Calculated properties

With r²SCAN, we obtain for rhombohedral Al2BiLiO6 (R3) a calculated band gap of 1.64 eV.
With HSE03, we obtain for monoclinic C3GeSi2 (Cm) a calculated band gap of 0.88 eV.
In experiments on unstrained PtTe (R-3m), the band gap is 0 eV (a metal, no gap). With optB88-vdW, we obtain for rhombohedral PtTe (R-3m) ((0001) plane strained biaxially by -0.8%) a calculated band gap of 0.00 eV.
With PBEsol+DMFT, we obtain for tetragonal Co2MgMn (P4/mmm) ((001) plane strained biaxially by -2.25%) a calculated band gap of 0.00 eV.
As measured, Al2O3 (phase not stated) has a band gap of 8.7 eV (approximate value). With LC-ωPBE+SOC, we obtain for bixbyite Al2O3 (Ia-3) a calculated band gap of 13.11 eV.
Calculations on Sc3Hf (Immm) with PBEsol yield a calculated band gap of 0.00 eV.
Calculations on monoclinic AuLiP2 (C2/m) with sX-LDA yield a calculated band gap of 0.44 eV.
Experimentally, YVO4 (I41/amd) has a band gap of 3.8 eV. Calculations on tetragonal yttrium vanadate (I4_1/amd) with GLLB-SC yield a calculated band gap of 4.96 eV.